Mo3TaSeTe7 in P3m1 was studied in rev-vdW-DF2, where its calculated bandgap energy equals 0.00 eV.
Within B3LYP, GaIn3Se3S in P3m1 ((0001) biaxial strain, ε = -4.5%) is found to have a calculated bandgap energy of 2.45 eV.
SnGe4Se5 in R3m was studied in revPBE, where its formation energy equals -0.29 eV atom⁻¹.
Within PBEsol, the tin oxide SnO2 in P42/nmc is found to have a lowest Γ-point phonon frequency excluding acoustic modes (imaginary reported as negative) of -29.97 cm-1.
ZrGeO4 in P-4m2 was studied in vdW-DF-cx, where its calculated Eg^dir equals 0.801 eV.
Within Tersoff (force field), Ge5Si3 in P3m1 (+3.6% uniaxial strain along [1-100], other dimensions held) is found to have a lowest Γ-point phonon frequency excluding acoustic modes (imaginary reported as negative) of 71.13 cm-1.
Within PBEsol, the magnesium cadmium zinc oxide Mg2CdZnO4 in Cm (remark: doubtful: it includes the strain energy of another functional's geometry) is found to have a formation energy of -1.95 eV atom⁻¹.
the potassium tantalum oxide KTaO3 in R-3 was studied in GLLB-SC, where its calculated bandgap energy equals 7.02 eV. When KTaO3 (perovskite) is measured, the band gap is 3.5 eV (indirect).
Within LDA (VWN), CuAgCl2 in P-4m2 (at 4 GPa) is found to have a calculated bandgap energy of 0.29 eV.
Within MACE-MPA-0 (machine-learned potential), marcasite-type RuAs2 in Pnnm ((001) biaxial strain, ε = +0.8%) is found to have an atomic volume of 17.3 Å³/atom. As measured, unstrained RuAs2 (Pnnm) has a volume of 16.61 Å³/atom (diffraction).
Within PBEsol, intermetallic Ru2IrNi in P2/m (under 5 GPa pressure) is found to have a largest Ni–ligand distance in the first coordination shell of 2.641 Å and a volume strain εV of -1.475 %.
Within PBE, the hafnium zirconium niobium oxide HfZrNb2O8 in P2/m (ε_[001] = +0.8%, uniaxial) is found to have an elastic strain energy of 0.222 meV/atom and a uniaxial stress σ (positive in tension) of 1.225 GPa.